DFT results

CaCu5-type YNi₅ by LDA → net magnetic moment μ 0.00 Bohr magnetons per atom
SrCaF4 in Fd-3m by PET-MAD-S 1.6 (machine-learned potential) → volume per atom 14.9 A^3/atom
cubic strontium stannate in Pm3̄m by WC → volume per atom 13.7 A^3/atom; vs measured: SrSnO3 (Pnma): volume = 13.07 Å³/atom (diffraction)
ordered Sn₀.₅Si₀.₅C in P6₃mc by PBE (remark: without LO-TO splitting) → highest-frequency Γ mode without LO–TO splitting 872 cm⁻¹
thiogallate-type cadmium aluminum selenide by PBEsol → lowest zone-center optical phonon frequency (negative if imaginary) 64.78 cm⁻¹, mean high-frequency relative permittivity 6.480, n_avg (long-wavelength limit, mean over directions) 2.546, extraordinary minus ordinary refractive index -0.022
Pb2BiTaO6 in Fm-3m by r2SCAN → me* 0.34 m_0
Ba₂ZrTiO₆ in P4/mmm, uniaxially strained by +2% along [110] by SCAN → computed VBM–CBM gap 2.25 eV; vs measured: unstrained Ba2ZrTiO6 (alloy, Pm-3m): band gap = 3.3 eV (diffuse reflectance)
B3N2As in P-6m2 by vdW-DF → N(E) within ~0.4 eV of EF 0.132 states/eV per atom
Sc2InGaO6 in P-3m1, +2% biaxial strain in the (0001) plane, other dimensions held by LDA → strain energy 13.48 meV per atom, mean biaxial stress (tension positive) 9.007 GPa
Y₈Fe₅C₁₂ in C2/m by PBE → maximum atom-resolved spin moment 1.610 μB
TiTaO₄ in Pmn2₁ by PBE → N(E) within ~0.4 eV of EF 0.468 states/eV per atom, spin polarization P close to the Fermi level 36.72 %, maximum atom-resolved spin moment 0.371 μB
ordered InP₀.₅As₀.₅ in P4̄m2, (110) in-plane biaxial strain of +1.6%, no out-of-plane cell relaxation by LDA (remark: without LO-TO splitting) → highest-frequency Γ mode without LO–TO splitting 292 cm⁻¹